Simulation summary

Within PET-OMAD-S (machine-learned potential), Cs4CdZnGe2 (C2/m) (-1.5% biaxial strain in the (001) plane) is found to have an average volume per atom of 37.5 Å³/atom. monoclinic Cd2Zn4STe2Se3 (Cm) (-2% (001) biaxial strain) was studied in hybrid DFT (HSE06), where its longest center-to-vertex distance in the S coordination polyhedron equals 2.543 Å and its lattice strain perpendicular to the (001) planes equals 1.454 %. IBr3 (P-1) (at 1 GPa) was studied in r²SCAN+D3(BJ), where its calculated Eg (direct) equals 1.171 eV. In4Ga4Se7Te (P3m1) was studied in PBEsol0, where its calculated Eg (direct) equals 1.509 eV. Within B1WC, trigonal hafnium ruthenium bromide HfRuBr6 (P-31m) (in the HfRuI6 lattice) is found to have a calculated band-gap energy of 2.89 eV. orthorhombic Pd4NiAuSn2 intermetallic (Pmmm) was studied in SevenNet-0 (machine-learned potential) (remark: without LO-TO splitting), where its highest phonon wavenumber at q = 0 (without LO–TO splitting) equals 163 cm⁻¹. Within hybrid DFT (HSE06), monoclinic Pd6Pt intermetallic (C2/m) is found to have a formation energy from the elements of -0.01 eV atom⁻¹. triclinic C4H5BrIN3 (P-1) was studied in PET-MAD-S 1.6+D3(BJ) (machine-learned potential) (remark: without LO-TO splitting), where its highest phonon wavenumber at q = 0 (without LO–TO splitting) equals 3501 cm⁻¹. orthorhombic cobalt platinum nickel silicide CoPtNi2Si4 (Amm2) (Amm2 ordering, 50% unlike pairs) was studied in hybrid DFT (HSE06) (remark: doubtful: it includes the strain energy of another functional's geometry), where its formation energy from the elements equals -0.33 eV atom⁻¹. triclinic TiSnSe4O12 (P-1) was studied in DFT (r2SCAN), where its calculated band-gap energy equals 3.02 eV. Within PET-MAD-S 1.6 (machine-learned potential), SrCu2O3 (Pmmn) (at 20 GPa) is found to have an average volume per atom of 11.2 Å³/atom. Within DFT (PBEsol), tetragonal Lu4SnSiS2 (I-4m2) is found to have a density of states within about 0.2 eV of the Fermi energy of 0.231 states/eV per atom. Within TM, cubic ZrRuMnAl intermetallic (F-43m) is found to have a magnetization M of 0.50 Bohr magnetons per atom. Within DFT (PBEsol), tetragonal scandium iron germanide ScFeGe (I4/mmm) (FM spin arrangement) is found to have a density of states within about 0.4 eV of the Fermi energy of 0.620 states/eV per atom, a spin polarization near the Fermi level of -15.07 % and a largest atomic spin magnetic moment of 0.321 Bohr magnetons. Experiment gives ScFeGe (hexagonal Fe2P-type, P-62m) an ordered moment of 0.53 μB (single crystal, for Fe, 4 K, single-crystal neutron diffraction). Within DFT (r2SCAN), trigonal InAlPAs (P3m1) is found to have an elastic stiffness c33 of 151.9 GPa, an elastic stiffness c44 of 30.81 GPa, a Hill-averaged Poisson ratio of 0.275, a Vickers hardness (empirical model) of 5.764 GPa, a vL (polycrystal) of 5.385 km s⁻¹ and a speed of sound (shear waves, polycrystal) of 3.000 km s⁻¹. Within r²SCAN+D3(BJ), CO (Pnma) (at 0.5 GPa) (remark: doubtful) is found to have a harmonic average of the effective mass of holes over crystal directions of 4.317 m₀. Within DFT (PBEsol), monoclinic lead zinc telluride Pb3Zn4Te7 (Cm) is found to have an average volume per atom of 34.0 Å³/atom. trigonal magnesium tantalum oxide Mg4Ta2O9 (P321) was studied in SevenNet-l3i5 (machine-learned potential), where its formation energy from the elements equals -2.71 eV atom⁻¹. Within DFT-LDA, Nb2SnSSe5 (P3m1) is found to have a density of states within about 0.2 eV of the Fermi energy of 0.540 states/eV per atom. tetragonal Ti2Mo2Ru intermetallic (I4/mmm) was studied in DFT (r2SCAN), where its length of lattice vector a equals 3.112 Å, its lattice constant c equals 15.71 Å, its volumetric mass density equals 8.484 g/cm³, its mean nearest-neighbour distance equals 2.663 Å, its minimum first-shell distance around Ru equals 2.672 Å and its longest center-to-vertex distance in the Ru coordination polyhedron equals 2.672 Å. orthorhombic SrPb2Te2Se (Immm) was studied in DFT (r2SCAN), where its speed of sound (shear waves, polycrystal) equals 1.847 km s⁻¹ and its Debye temperature from elastic constants equals 189.0 K. Within SCAN+rVV10, monoclinic barium yttrium carbide Ba5YC6 (C2/m) ([010] axis strained uniaxially by +0.75%) is found to have a density of states within about 0.4 eV of the Fermi energy of 1.084 states/eV per atom. orthorhombic Hf2S3Se (Fmm2) (under 12 GPa) was studied in HSEsol, where its calculated band-gap energy equals 0.00 eV. orthorhombic silicon diselenide was studied in DFT-LDA (remark: without LO-TO splitting), where its highest phonon wavenumber at q = 0 (without LO–TO splitting) equals 503 cm⁻¹. Experimentally, it has a highest zone-centre phonon of 515 cm⁻¹ (bulk chain structure of edge-sharing tetrahedra, Raman). UAu2 (Cmcm) was studied in DFT (r2SCAN) (remark: doubtful: it includes the strain energy of another functional's geometry), where its formation energy from the elements equals -0.33 eV atom⁻¹. TaNb5C6 (R32) (-0.5% biaxial strain in the (0001) plane) was studied in DFT (r2SCAN), where its density of states within about 0.4 eV of the Fermi energy equals 0.405 states/eV per atom, its elastic strain energy equals 1.169 meV per atom and its avg. in-plane stress (+ = tension) equals -2.760 GPa. Within DFT (r2SCAN), cubic CaRuO3 (Pm-3m) is found to have a density of states within about 0.2 eV of the Fermi energy of 0.227 states/eV per atom, a spin polarization near the Fermi level of -72.44 % and a largest atomic spin magnetic moment of 1.270 Bohr magnetons. tetragonal La5As4Sb (I4/mmm) (-0.75% (001) biaxial strain) was studied in SCAN, where its density of states within about 0.2 eV of the Fermi energy equals 0.055 states/eV per atom. Within HSE06+BSE, antifluorite Mg2Ge (Fm-3m) (+1% uniaxial strain along [001]) is found to have a 50th-percentile optical transition energy of 2.798 eV. monoclinic C7H8N4S (P21) (under 2 GPa) was studied in RS-DDH, where its calculated Eg (direct) equals 4.676 eV. triclinic C6H8N10O10 (P-1) was studied in HSE06+D3, where its calculated band-gap energy equals 3.56 eV. Within DFT (r2SCAN), Ti3HfCN3 (P4/mmm) (+4.5% uniaxial strain along [110]) is found to have an average Poisson strain of -0.986 %.